First-principles data

Th2SiGe (space group Pmc21), (010) surface plane, film 11.7 angstroms in thickness by DFT (PBEsol) → surface energy 1.6 J/m²
wurtzite MgO (space group P63mc), neutral O_{i}, 36-atom simulation cell by DFT (r2SCAN) → calculated widest gap near the Fermi level 4.037 eV, calculated gap between filled and empty levels 4.037 eV [expt.: undoped MgO (Fm-3m): band gap 7.8 eV (direct)]
wurtzite MgTe (space group P63mc) by HSE06+D3(BJ) → calculated band gap 3.3 eV [expt.: band gap 3.49 eV (β, wurtzite, direct)]
Ni (space group Fm-3m), (111) surface, 12.2 Å film by RPBE → work function 4.9 eV [expt.: work function 5.35 eV (fcc, single crystal, (111) face, photoemission)]
BiP (space group R3m), (11-20) surface plane, film 12.2 angstroms in thickness by SCAN → ionization potential 4.6 eV
NbWS4 (space group P-6m2), neutral Vac_{Nb}, 24-atom cell, chemical potentials of the pure elements by PBE+D3(BJ) → formation energy 5.7 eV
L10 MnGa, (110) surface plane, film 3.8 angstroms in thickness by DFT-LDA → net magnetic moment 1.7 μB per atom
TlAlPAs (space group P3m1), (11-20) surface plane, film 10.3 angstroms in thickness by WC → electron affinity 4.3 eV
As15Te (space group Cm), far pair by DFT (PBEsol) → shortest distance between the two Te atoms 4.643 Å
FeCo2, (001) surface slab, ~8 Å thick ({0001} of the parent hexagonal lattice), outermost Fe replaced by Mn by DFT (r2SCAN) → density of states within about 0.2 eV of the Fermi level 0.784 states/eV per atom, spin polarisation near the Fermi level -65.30 %, largest spin moment on one atom 3.575 μB
In2SbGa6Al3P12 (space group C2) by GFN1-xTB (tight binding) (remark: doubtful: the cell and its end members may not have kept one structure) → energy of mixing from InGa2AlP4 and SbGa2AlP4 in the Amm2 structure 2.964 meV/atom
Cu2ZnSnSe3S (space group P1) by PET-OMAD-S+D3(BJ) (machine-learned potential) → formation energy -0.4 eV per atom
δ-TiN by DFT (PBEsol) → density of states within about 0.2 eV of the Fermi level 0.420 states/eV per atom, mean Fermi velocity 7.108 10⁵ m/s
LiPd (space group P-6m2), neutral Vac_{Pd}, supercell of 36 atoms, under lithium-rich conditions by vdW-DF-C09 (remark: doubtful: it includes the strain energy of another functional's geometry) → formation energy 1.2 eV
Sr3LaSi8 (space group R32), Ge substituting for Si (site 1 of 2), 1 in 16 by DFT (r2SCAN) → density of states within about 0.4 eV of the Fermi level 0.325 states/eV per atom
SnGeSi8C10 (space group Pm) by GFN1-xTB (tight binding) → volume 12 Å³ per atom
Al8P7As (space group Cm), Sn_{Al} (site 5 of 8), x_Sn = 12.5% by DFT (PBEsol) → lattice constant a 13.52 Å, lattice constant b 3.883 Å, lattice constant c 13.42 Å, mean distance from the doped site to its 4 nearest neighbours 2.583 Å, change in volume per atom 1.776 %
Hg2SO4 (space group P2/c) by r²SCAN+D3(BJ) → formation energy -1.1 eV per atom [expt.: formation enthalpy -740 kJ/mol (298.15 K, CODATA evaluation of measurements)]
CoPtNiAl3 (space group Amm2), (010) surface, 4.1 Å film by DFT (PBEsol) → calculated band gap 0.0 eV
AuCuSnBi (space group P3m1) by PET-MAD-S 1.6 (machine-learned potential) → bulk modulus 82 GPa
anatase-type ZrO2, Hf_{Zr}, 1 in every 18 substituted by DFT (PBEsol) → substitution energy -0.2 eV
Sc4PdPt3Sb4 (space group P-43m) by MACE-MPA-0 (machine-learned potential) → formation energy -1.1 eV per atom
D023 HfAl3 (space group I4/mmm), (100) surface plane, film 10.0 angstroms in thickness by DFT (PBE) → surface energy 1.7 J/m²
InGaS2 (space group R3m), 2D slab, 2 layers thick by rev-vdW-DF2 → mean electron effective mass 0.21 electron masses